First-principles data

| formula | symmetry | functional | result | measured |
|---|---|---|---|---|
| α-GeTe | R3m | HSE06 | theoretical smallest direct gap 0.81 eV; theoretical band gap in the presence of spin-orbit coupling 0.60 eV | band gap 0.6 eV (distorted rock salt) |
| tetragonal FeCuCa<sub>2</sub>O<sub>3</sub>S | P4/nmm | HSE06 | theoretical smallest direct gap 2.55 eV | - |
| monoclinic BNO<sub>4</sub> | P2<sub>1</sub> | HSE06 | theoretical smallest direct gap 5.75 eV | - |
| orthorhombic AlLiH<sub>4</sub> | Pnc2 | r2SCANh | theoretical smallest direct gap 5.50 eV; density ρ 1.26 g cm⁻³; energy relative to competing phases 6 meV/atom | AlLiH4 (P21/c): density 0.917 g/cm³ (relative density) |